InGaAlP3 (Imm2), (001) biaxial strain, ε = +3% by DFT-PBEsol → lattice constant a 4.065 Å, lattice constant b 4.072 Å, lattice constant c 16.29 Å, density 3.750 g/cm³, mean distance to the nearest neighbour 2.422 Å, shortest distance from Ga to its first shell of neighbours 2.402 Å
t-zirconium dioxide, (001) biaxial strain, ε = -1% by DFT-PBE → lattice constant a 3.587 Å, lattice constant c 5.304 Å, density 5.998 g/cm³, mean distance to the nearest neighbour 2.070 Å, shortest distance from Zr to its first shell of neighbours 2.070 Å, longest distance from Zr to its first shell of neighbours 2.070 Å; vs measured: unstrained ZrO2 (P42/nmc): a = 3.596, c = 5.177 Å (diffraction); unstrained ZrO2 (tetragonal, P42/nmc): density 6.1 g/cm³ (theoretical density)
WCoSi (Amm2), -1.6% uniaxial strain along [010] by DFT-PBE → lattice constant a 7.598 Å, lattice constant b 4.766 Å, lattice constant c 8.121 Å, density 12.23 g/cm³, mean distance to the nearest neighbour 2.420 Å, shortest distance from Co to its first shell of neighbours 2.252 Å
CaAlVO5 (P3_121) by PBE+U → lattice constant a 7.079 Å, lattice constant c 7.935 Å
NbVW2 (P2/m) by DFT-PBE → lattice constant a 5.246 Å, lattice constant b 4.477 Å, lattice constant c 5.494 Å, density 13.36 g/cm³, mean distance to the nearest neighbour 2.715 Å, β of the conventional cell 99.67 °
Pt4S3Se5 (P3m1) by PBE+D3(BJ) → lattice constant a 3.700 Å, lattice constant c 18.95 Å, density 9.396 g/cm³, mean distance to the nearest neighbour 2.470 Å, shortest distance from S to its first shell of neighbours 2.434 Å, longest distance from S to its first shell of neighbours 2.436 Å
Rb3Bi (Fm-3m), at 2 GPa by DFT-PBEsol → lattice constant a 8.522 Å, density 4.995 g/cm³, mean distance to the nearest neighbour 3.690 Å, mean distance from the Rb site to its 8 nearest neighbours 3.690 Å; vs measured: Rb3Bi (Fe3Al type (D0_3), Fm-3m) at ambient pressure: a = 8.898 Å; Rb3Bi (cubic, Fm-3m) at ambient pressure: density 4.27 g/cm³ (X-ray density)
In2Ga2S3Te, 2D sheet by DFT-PBE → lattice constant a 3.905 Å, lattice constant b 13.44 Å, mean distance to the nearest neighbour 2.482 Å, height between the outermost atoms 5.689 Å
CuAu-ordered InGaP2 (P-4m2), (001) biaxial strain, ε = +2% by DFT-PBE → lattice constant a 4.123 Å, lattice constant c 5.653 Å, density 4.260 g/cm³, mean distance to the nearest neighbour 2.468 Å, shortest distance from P to its first shell of neighbours 2.435 Å, longest distance from P to its first shell of neighbours 2.567 Å
tetragonal perovskite BTO, (001) biaxial strain, ε = +1% by DFT-PBEsol → lattice constant a 3.999 Å, lattice constant c 3.991 Å, density 6.068 g/cm³, mean distance to the nearest neighbour 2.101 Å, shortest distance from Ti to its first shell of neighbours 1.859 Å, longest distance from Ti to its first shell of neighbours 2.132 Å; vs measured: unstrained BaTiO3 (P4mm): density 6.02 g/cm³ (300 K); unstrained BaTiO3 (tetragonal perovskite, P4mm): a = 3.996, c = 4.03 Å (polycrystal, XRD)
CoIn2F8 (P2_1/c) by PBE+U → lattice constant a 6.018 Å, lattice constant b 4.465 Å, lattice constant c 12.14 Å, β of the conventional cell 109.4 °
SnGe2N4 (Pm) by DFT-PBE → lattice constant a 8.269 Å, lattice constant b 3.225 Å, lattice constant c 8.330 Å, density 5.426 g/cm³, mean distance to the nearest neighbour 1.894 Å, β of the conventional cell 118.2 °
NbCl5 (P21/c) by PBE+D3(BJ) (remark: doubtful) → lattice constant a 6.666 Å, lattice constant b 12.00 Å, lattice constant c 10.06 Å
TaNbAsP (Imm2) by DFT-PBE → lattice constant a 3.375 Å, lattice constant b 3.432 Å, lattice constant c 11.58 Å, density 9.398 g/cm³, mean distance to the nearest neighbour 2.562 Å, shortest distance from As to its first shell of neighbours 2.610 Å
bcc indium by DFT-PBE → lattice constant a 3.815 Å, density 6.866 g/cm³, mean distance to the nearest neighbour 3.304 Å; vs measured: In (face-centred tetragonal, I4/mmm): density 7.31 g/cm³ (293 K)
CaVPbO5 (C2/m) by PBE+U → lattice constant a 12.49 Å, lattice constant b 5.703 Å, lattice constant c 6.748 Å, β of the conventional cell 107.6 °
NiGa2O4 (R3m), +2.25% uniaxial strain along [0001] by DFT-PBE → lattice constant a 5.908 Å, lattice constant c 14.90 Å, density 5.799 g/cm³, mean distance to the nearest neighbour 1.964 Å, shortest distance from Ni to its first shell of neighbours 1.954 Å, longest distance from Ni to its first shell of neighbours 2.113 Å
GaAl2B2N5 (Cm), uniaxial [001] strain of +1% by DFT-PBEsol → lattice constant a 14.93 Å, lattice constant b 2.865 Å, lattice constant c 4.225 Å, density 4.124 g/cm³, mean distance to the nearest neighbour 1.689 Å, shortest distance from N to its first shell of neighbours 1.565 Å
schafarzikite-type CoSb2O4 by PBE+U → lattice constant a 8.571 Å, lattice constant c 6.106 Å; vs measured: a = 8.49, c = 5.91 Å (Pb3O4 type)
YAlO3 (yttrium orthoaluminate) (R-3c), (0001) biaxial strain, ε = +0.5% by DFT-PBEsol → lattice constant a 5.283 Å, lattice constant c 12.56 Å, density 5.377 g/cm³, mean distance to the nearest neighbour 1.962 Å, shortest distance from Al to its first shell of neighbours 1.894 Å, longest distance from Al to its first shell of neighbours 1.894 Å; vs measured: YAlO3 (orthorhombic, Pnma): density 5.35 g/cm³ (single crystal, undoped)
Sc2Ge2Te5 (P-3m1) by rev-vdW-DF2 → lattice constant a 4.169 Å, lattice constant c 17.06 Å, density 5.646 g/cm³, mean distance to the nearest neighbour 2.917 Å, shortest distance from Te to its first shell of neighbours 2.843 Å, longest distance from Te to its first shell of neighbours 3.064 Å
3C-silicon carbide (F-43m), pressurized to 2.5 GPa by DFT-PBE → lattice constant a 4.362 Å, density 3.208 g/cm³, mean distance to the nearest neighbour 1.889 Å, shortest distance from C to its first shell of neighbours 1.889 Å, longest distance from C to its first shell of neighbours 1.889 Å, change in volume -1.146 %; vs measured: SiC (3C, F-43m) at ambient pressure: a = 4.36 Å (298 K); SiC (cubic, F-43m) at ambient pressure: density 3.2 g/cm³ (298 K)
trigonal selenium (P3_221), (0001) biaxial strain, ε = -3.6% by PBE+D3(BJ) → lattice constant a 3.915 Å, lattice constant c 5.242 Å, density 5.655 g/cm³, mean distance to the nearest neighbour 2.464 Å, shortest distance from Se to its first shell of neighbours 2.464 Å, longest distance from Se to its first shell of neighbours 2.464 Å; vs measured: unstrained Se (gray, P3121): a = 4.36, c = 4.95 Å (298 K); unstrained Se (α, blue, hexagonal, P3121): density 4.79 g/cm³ (293 K)
TiNiSi4 (F222), pressurized to 20 GPa by DFT-PBEsol → lattice constant a 4.458 Å, lattice constant b 7.566 Å, lattice constant c 8.306 Å, density 5.189 g/cm³, mean distance to the nearest neighbour 2.438 Å, shortest distance from Si to its first shell of neighbours 2.435 Å